Computed values

DFT-PBEsol run on monoclinic Ba₂SrSi₆ (C2/m) finished: closest atom–atom distance = 2.404 Å
PET-OMAD-S (machine-learned potential) run on trigonal Ca₂SbCl (P3m1) finished: E_f = -1.5 eV per atom
HSEsol run on zinc blende CdSe (F4̄3m), Ag_{Cd} defect, 1 in every 16 substituted (remark: doubtful) finished: calculated maximum gap around the Fermi energy = 0.882 eV, total spin magnetic moment of the cell = 1 μ_B [experiment: undoped CdSe (sphalerite, F-43m): band gap 1.7 eV (300 K, direct)]
DFT (LDA) run on MoO₃-II, V_{O}⁰ defect (site 2 of 3), 32-atom cell, O-rich growth conditions (remark: doubtful: it includes the strain energy of another functional's geometry) finished: formation energy = 5.1 eV
DFT-PBE run on low cristobalite (SiO₂), (001)-oriented surface, slab thickness = 5.3 Å finished: γ_surf = 1.9 J m⁻² [experiment: SiO2 (amorphous): mean surface energy 0.27 J/m² (surface enthalpy)]
SevenNet-l3i5+D3(BJ) (machine-learned potential) run on Bi2Ge2O7 (Fd-3m) finished: cell volume per atom = 12 A^3/atom
DFT-PBE run on InCrFe₂O₄Cl₄, nanosheet (remark: not the ground state; doubtful) finished: workfunction = 5.9 eV
DFT-PBEsol run on tetragonal Ni₂Zn₂SbAs (P4mm), V_{Sb}⁰ defect, 24 atoms per supercell, pure elements as reference finished: formation energy = 1.7 eV
HSE06@PBE run on monoclinic ordered In₀.₇₅Ga₀.₂₅S (Cm), nanosheet, 1 layer thick (remark: doubtful) finished: valence band maximum below the vacuum level = 6.9 eV
DFT (LDA) run on InGa2As3 (Imm2), (100) surface, 4.1 Å film finished: E_vac − E_CBM = 3.9 eV
DFT-PBEsol run on cubic Ni₂₀B₆Sn₃ (Fm3̄m), V_{Ni}⁰ defect (3-fold site), 29-atom supercell finished: max. atomic spin moment ms = 0.000 μ_B
PBE+D3(BJ) run on monoclinic Hf₂P₃I₃ (Pm), nanosheet, 1 layer thick finished: calculated energy gap = 0.0 eV
DFT-PBEsol run on orthorhombic AlGa₂BN₄ (Amm2) finished: density = 5.002 g/cm3, mean nearest-neighbour distance = 1.742 Å, a = 3.020 Å, b = 6.004 Å, c = 8.543 Å, average distance between B and its 4 nearest neighbours = 1.689 Å
DFT-PBE run on (100) tetragonal ZrTiCoSi₂ surface (I4̄m2), slab thickness = 5.7 Å finished: γ_surf = 1.8 J m⁻²
DFT (LDA) run on MnP-type PdGe (Pnma) finished: DOS within ~0.2 eV of EF = 0.255 states/eV per atom
DFT-PBE run on tetragonal Na₅SrCaP₃ (I4̄m2) finished: E_f = -0.5 eV per atom
optB88-vdW run on tetragonal CoNiSi₄ (P4/mmm), Al_{Si} defect, -1% biaxial strain in the (001) plane, 1/16 doping finished: DOS within ~0.4 eV of EF = 0.215 states/eV per atom
DFT-PBEsol run on beta-Sn3N4 (P63/m), (0001) surface, 6.9 Å film finished: valence band maximum below the vacuum level = 5.3 eV [experiment: Sn3N4 (Fd-3m): ionisation energy 5.9 eV (film)]
r²SCAN+D3(BJ) run on AgO4I (I-42m), Se substituting for I, 1 in 4 (remark: doubtful) finished: total spin magnetic moment of the cell = 0.999 μ_B, max. atomic spin moment ms = 0.174 μ_B
DFT-PBEsol run on (010) orthorhombic Mg₃Cu₅ surface (Amm2), slab thickness = 17.9 Å (remark: doubtful: the k-mesh, or the interpolation on it, may be too coarse) finished: DOS within ~0.2 eV of EF = 0.347 states/eV per atom
DFT-PBEsol run on HfTiSi6O16 (C2) (remark: doubtful) finished: hole conductivity effective mass (directional harmonic mean) = 1.857 mₑ
DFT-r2SCAN run on K2SnO3 (Pnma), neutral O vacancy (next to 1 Sn), 24-atom cell, from the pure elements (remark: doubtful: it includes the strain energy of another functional's geometry) finished: formation energy = 3.0 eV
DFT-PBEsol run on TaNbAsP (Imm2), (010) surface, 3.4 Å film finished: DOS within ~0.2 eV of EF = 0.656 states/eV per atom
DFT-PBEsol run on orthorhombic Na₂SeO₄ (Fddd), Seᵢ⁰ defect, 28 atoms per supercell, pure elements as reference finished: formation energy = 2.3 eV
DFT-PBEsol run on hexagonal TaPbS₂ (P6₃/mmc), Bi_{Pb} defect, 1 in every 8 substituted (remark: doubtful) finished: DOS within ~0.4 eV of EF = 0.332 states/eV per atom
DFT-PBEsol run on NaZnSb (P4/nmm), (100) surface, 6.6 Å film finished: γ_surf = 0.5 J m⁻²
r²SCAN+rVV10 run on TiW (Cmmm), (010) surface, 6.8 Å film finished: workfunction = 4.9 eV
PBE+D3(BJ) run on (112̄0) trigonal GeSiCSn surface (P3m1), slab thickness = 7.4 Å (remark: doubtful: it includes the strain energy of another functional's geometry) finished: γ_surf = 1.0 J m⁻²
DFT-PBEsol run on WMo2 (Fmmm), (010) surface, 8.9 Å film finished: DOS within ~0.2 eV of EF = 0.901 states/eV per atom
DFT (LDA) run on hexagonal Pd₃Hg (P6₃/mmc) finished: highest zone-center phonon frequency of the computed cell = 207.7 cm⁻¹
PBE+D3(BJ) run on monoclinic GeP (C2/m), nanosheet, 1 layer thick finished: energy of cleavage = 0.5 J m⁻²
MACE-MPA-0+D3(BJ) (machine-learned potential) run on hexagonal ordered GaS₀.₅Se₀.₅ (P6̄m2) finished: cell volume per atom = 24 A^3/atom